First-principles data

r2SCAN, for the best-conducting or the mean polarisation run on BaPd2Al2 (space group I4/mmm) (remark: above a zero of ε1 at 5.82 eV that is too damped to count) finished: lowest plasmon resonance energy (max-conductivity or avg. polarization) = 10.29 eV
DFT-PBEsol run on (10-11) CdCs₆Ge₆Tl₆ surface (space group R-3) finished: surface energy σ = 0.1 J m-2
DFT-r2SCAN run on MoB2 (space group R-3m) finished: volume = 9 A^3/atom; vs experimental value: MoB2 (P6/mmm): volume = 8.36 Å³/atom (diffraction)
r2SCAN, quasi-harmonic to first order run on CrGaScV (space group F-43m) finished: mean linear thermal expansion coefficient at 300 K from r2SCAN = 15.4 ppm/°C, average linear thermal expansion coefficient from 300 to 1000 K calculated with r2SCAN = 16.1 ppm/°C, mode-averaged Grüneisen parameter at 300 K calculated with the r²SCAN functional = 1.69, (∂P/∂T)_V at 300 K (r2SCAN) = 4.10 MPa/K
r2SCAN+rVV10 run on (12-32) AsS₃Tl₃ surface (space group R3m) finished: surface energy σ = 0.3 J m-2
r2SCAN+rVV10 run on F₂InNbO₂ (space group Pca2₁) finished: net spin moment = 0.0 μB/atom
Boltzmann equation in PET-MAD, on a structure that the potential relaxed and DFT didn't run on Al₂As₄GeMg (space group I-42m), temperature: 300 finished: direction-averaged lattice thermal conductivity at 300 K from the phonon BTE with a machine-learning interatomic potential = 28.49 W m-1 K-1, highest principal lattice thermal conductivity at 300 K from the Peierls–Boltzmann equation with a machine-learned force field = 28.97 W m-1 K-1, MLIP-BTE phonon thermal conductivity at 300 K, minimised over all directions = 27.53 W m-1 K-1, max/min LTC anisotropy at 300 K (MLIP-BTE) = 1.05, average isotopically pure lattice thermal conductivity at 300 K (BTE, machine-learning potential) = 29.03 W m-1 K-1, mean ratio of phonon linewidth to phonon frequency at 300 K from the Boltzmann equation with MLIP force constants = 0.44 %
DFT-r2SCAN run on CdIn2SnP4 (space group I-42m), temperature: 300 finished: κL along c at 300 K (r2SCAN-BTE) = 27.48 W m-1 K-1
r2SCAN+rVV10 run on (032) Cd₅Li₆Sb₄Sn surface (space group P1) finished: surface energy σ = 0.6 J m-2
DFT-r2SCAN run on (100) H₂LuO₂Sc surface (space group P-4m2) finished: valence band maximum below the vacuum level = 5.4 eV
DFT-r2SCAN run on Si2(CN2)N2 (space group Aea2), (011) surface (remark: may be polar) finished: surface energy σ = 1.8 J m-2
DFT-HSE06 run on barium sulfate (space group Pnma) finished: computed electronic band gap = 8.3 eV
DFT-r2SCAN run on LiO₂Ti (space group Fd-3m) finished: site magnetic moment (max.) = 0.51 μB, magnetization = 0.00 T, absolute value of the spin polarization at EF = 0.00 %, magnetic energy difference ΔE = E_other − EFM (lowest-energy other order) = -8 meV per magnetic atom
DFT-HSE06 run on ordered In₀.₂₅Ga₀.₇₅As (space group I-42m) finished: lattice thermal conductivity along the most conductive direction at 300 K from the Boltzmann transport equation with HSE06 = 23.49 W m-1 K-1
r2SCAN+rVV10 run on CaGe5P6Se17S (space group Pc) finished: G = 14 GPa, Young's modulus (Y) = 36 GPa
DFT-r2SCAN run on Y2Zr3Ru2 (space group C2/c) finished: formation enthalpy = -0.3 eV per atom
r2SCAN+U run on B₂O₆V₃ (space group Pnnm) finished: G = 67 GPa, Young's modulus (Y) = 175 GPa
HSE06 with spin-orbit coupling run on AlCd₃CuTe₅ (space group C222₁) finished: computed electronic band gap = 1.5 eV
DFT-HSE06 run on Ag2ZnSiTe4 (space group I-42m) finished: net spin moment = 0.0 μB/atom
r2SCAN+rVV10 run on (11-20) CdSSeSr surface (space group R3m) finished: surface energy σ = 0.8 J m-2
HSE06, of the electrons alone, at long wavelengths run on In5Ta5O4(CN2)F20 (space group Cm) finished: birefringence = 0.206, refraction index = 1.625
DFT-r2SCAN run on Cu₃O₈Y₃ (space group P2₁) finished: net spin moment = 0.0 μB/atom
r2SCANh run on InO₃Pa (space group Pm-3m) finished: formation enthalpy = -2.9 eV per atom
DFT-HSE06 run on Ga₂HfN₄Zn (space group I-42m) finished: volume = 12 A^3/atom